Compound & Symmetry & System & Method & Remark & Result & measured \\
\hline
HfSn3O8 & C222 & -2.25% biaxial strain in the (001) plane & SevenNet-0+D3(BJ) (machine-learned potential) & - & volume 13.8 Å³/atom & - \\
AlGa5N6 & P31m & - & SevenNet-l3i5 (machine-learned potential) & - & enthalpy of formation -0.67 eV/atom & - \\
C49 ZrSi$_{2}$ & - & - & SevenNet-l3i5 (machine-learned potential) & - & volume 16.9 Å³/atom & volume 16.71 Å³/atom (diffraction) \\
cubic ZnCdIn$_{4}$O$_{8}$ (zinc cadmium indium oxide) & F$\bar{4}$3m, No. 216 & - & HSE06 & - & calculated E$_{g}$^dir 2.732 eV & - \\
monoclinic CaCdI$_{4}$ (calcium cadmium iodide) & C2/m, No. 12 & - & PBE+D3(BJ) & - & lowest optical phonon frequency at Γ (imaginary shown as negative) 38.21 cm-1 & - \\
beta-Mo$_{2}$N & - & +2% equibiaxial strain in (001) & r2SCAN & - & out-of-plane strain normal to (001) -1.971 % & - \\
ScSi2TaO8 & I-4m2 & -1% uniaxial strain along [001] & MACE-MPA-0+D3(BJ) (machine-learned potential) & - & strain energy 1.296 meV per atom; stress along the uniaxial loading direction (positive for tension) -3.953 GPa & - \\
V$_{2}$AlC MAX phase & P6$_{3}$/mmc, No. 194 & - & LDA & - & average DOS within approximately ±0.2 eV of the Fermi level 0.534 states/eV per atom & - \\
rhombohedral PbSiP$_{2}$ & R3m, No. 160 & at 4 GPa & PET-OMAD-S+D3(BJ) (machine-learned potential) & without LO-TO splitting & highest phonon wavenumber at q = 0 (without LO–TO splitting) 536 cm-1 & - \\
orthorhombic intermetallic TaWMo & Fmm2, No. 42 & -3% equibiaxial strain in (001) & EAM (force field) & - & volume 15.8 Å³/atom & - \\
Mg4SSeTe2 & Pm & at 1.5 GPa & SevenNet-0 (machine-learned potential) & - & volume 28.2 Å³/atom & - \\
L21 MnPd$_{2}$Sb & - & - & PET-OMat-S (machine-learned potential) & - & volume 16.9 Å³/atom & volume 16.57 Å³/atom (diffraction) \\
cubic CdMgGa$_{4}$O$_{8}$ (cadmium magnesium gallium oxide) & F$\bar{4}$3m, No. 216 & -1% equibiaxial strain in (001) & PBEsol & - & mass density 5.897 g/cc; mean NN distance 2.001 Å; shortest center-to-vertex distance in the O coordination polyhedron 1.983 Å; first-shell O bond distance (max.) 2.099 Å; out-of-plane strain normal to (001) 1.338 % & - \\
monoclinic NbWO$_{4}$ (niobium tungsten oxide) & P2$_{1}$/c, No. 14 & at 2 GPa & PBE & - & lattice parameter along the a axis 5.013 Å; b-axis lattice constant 5.052 Å; cell length c 5.045 Å; mass density 8.857 g/cc; mean NN distance 2.031 Å; shortest center-to-vertex distance in the Nb coordination polyhedron 2.065 Å & - \\
cubic AlB$_{3}$N$_{4}$ & P$\bar{4}$3m, No. 215 & uniaxial strain ε = +3% along [111] & GFN1-xTB (tight binding) & - & strain energy 9.819 meV per atom; stress along the uniaxial loading direction (positive for tension) 14.20 GPa & - \\
orthorhombic SiGe & Pmma, No. 51 & -2% equibiaxial strain in (010) & AM05 & doubtful: the gap is so narrow that the bands may be crossed or inverted & calculated E$_{g}$^dir 0.294 eV & - \\
tetragonal HfV$_{2}$Nb$_{2}$N$_{5}$ (hafnium vanadium niobium nitride) & I4mm, No. 107 & - & PBE & doubtful: it includes the strain energy of another functional's geometry & enthalpy of formation -1.14 eV/atom & - \\
Au4InBi & R3 & +3% uniaxial strain along [0001] & LDA & without LO-TO splitting & highest phonon wavenumber at q = 0 (without LO–TO splitting) 213 cm-1 & - \\
orthorhombic Al$_{4}$P$_{2}$BiSb & Pmm2, No. 25 & uniaxial strain ε = +1.2% along [010] & MACE-MPA-0 (machine-learned potential) & - & strain energy 0.769 meV per atom; stress along the uniaxial loading direction (positive for tension) 0.806 GPa & - \\
AlSb (aluminum antimonide) & - & - & PBE & doubtful & static relative permittivity 13.4 & static permittivity 11.21 (zincblende, 300 K) \\
rhombohedral SnZnTiTe$_{4}$ (tin zinc titanium telluride) & R3m, No. 160 & - & rVV10 & - & calculated bandgap energy 0.00 eV & - \\
hexagonal ScNbN$_{2}$Br$_{2}$ & P$\bar{6}$m2, No. 187 & - & MACE-MPA-0 (machine-learned potential) & - & volume 18.8 Å³/atom & - \\
cubic MgZnSc$_{4}$O$_{8}$ (magnesium zinc scandium oxide) & F$\bar{4}$3m, No. 216 & uniaxial strain ε = -1.2% along [001] & PBE0 & - & calculated E$_{g}$^dir 6.104 eV & - \\
ZrNCl & - & two-dimensional (2D) nanosheet & PBEsol & - & lowest optical phonon frequency at Γ (imaginary shown as negative) 122.0 cm-1 & - \\